DFT results

r2SCAN run on orthorhombic Hf2ZrInN (space group Cmcm), He interstitial defect (He_i) (remark: in a cell of 20 atoms) finished: He binding energy (one added atom) = -2.79 eV, lattice volume expansion due to a single helium interstitial = 5.6 Å3
a search for surface states (r²SCAN) run on T2-MgAl2C2 (space group P-3m1) finished: calculated in-gap extent of unoccupied surface states below the bulk CBM = 0.06 eV, calculated extent of occupied surface states into the band gap = 0.00 eV, calculated energy range of the band gap covered by surface states = 0.06 eV
HSE06 run on orthorhombic Na2ZnSe2 (space group Ibam) finished: calculated Eg (direct) = 2.88 eV; vs expt.: band gap 2.9 eV (powder, diffuse reflectance)
r2SCAN run on rhombohedral Pd4Zn (space group R-3m) (remark: the magnetic order is undecided) finished: net magnetic moment μ = 0.12 μB/atom
r2SCAN run on Rh2Bi3 (space group P63/mmc) finished: bulk modulus B = 105 GPa
HSE06 run on Li2ZrF6 (space group P-31m) finished: calculated Eg (direct) = 9.13 eV
r2SCAN run on Zr3N4 (space group Pnma), interstitial Ni finished: lattice volume expansion due to a single nickel interstitial = 6.5 Å3, change in total magnetic moment of the cell on adding one Ni atom = 1.03 μ_B
r2SCAN run on Li7NbO6 (space group R3), (0001) surface finished: E_surf = 0.63 J/m²
r2SCAN run on W2C (space group Pbcn), (102) surface finished: E_surf = 2.72 J/m²
r2SCAN run on LaInO (space group P4/nmm), (100) surface finished: E_surf = 0.66 J/m²
r²SCAN+rVV10 run on CaGdMg2 (space group P4/mmm) finished: maximum on-site magnetic moment = 7.56 μ_B, magnetisation μ0M = 0.00 T, absolute spin polarisation at the Fermi level = 0.00 %, energy advantage of parallel spin alignment over the best alternative arrangement = -35 meV per magnetic atom
r2SCAN run on Na3LiWO5 (space group P-1) finished: electron polaron level below the CBM = 1.83 eV, self-trapping energy EST for electrons = 0.74 eV